formula	space group	system	method	remark	cell volume per atom [Å^3/atom]	measured
Li$_2$Na$_3$I$_5$	Imm2	-	PBEsol+D3(BJ)	-	31.3	-
GaScN$_2$	P4mm	-	HSE06	-	10.4	-
NaS	Immm	-	PBEsol	-	23.0	NaS (R-3m): volume = 26.23 Å³/atom (diffraction)
CaCuF6	R-3	+1.6% biaxial strain in the (0001) plane	r2SCAN+D3(BJ)-ATM	-	12.9	-
Ta3Ag2Au	C2/m	-	PET-OMat-S (machine-learned potential)	-	17.6	-
GeSi3	P2/m	-	PET-OMat-S (machine-learned potential)	-	21.1	-
ordered Rb$_{0.5}$K$_{0.5}$TlBr$_{0.5}$Cl$_{1.5}$	Pm	-	PBEsol	-	33.3	-
ZnYSbO	R$\bar{3}$m	-	MACE-MPA-0 (machine-learned potential)	-	20.3	-
InGa3P2Sb2	P3m1	-	HSE06	-	25.9	-
NbCo4Al	F-43m	-1.5% uniaxial strain along [001]	LDA	-	11.4	-
W2SO5	P4mm	+1% biaxial strain in the (110) plane	r2SCAN	-	18.4	-
Hg8Se5Te3	P3m1	-	r2SCAN	-	31.8	-
tungsten titanium molybdenum silicide W$_2$TiMoSi$_4$	Pm, no. 6	-	PBEsol	-	14.0	-
In$_2$CuCa	Cmcm	at 0.5 GPa	HISS	-	22.2	In2CuCa (Cmcm) at ambient pressure: volume = 22.09 Å³/atom (diffraction)
Ru$_3$WSi$_4$	R3	-	LDA	-	13.1	-
NbCsCl$_6$	R$\bar{3}$	-	r2SCAN	doubtful: two programs disagree under PBEsol	30.0	-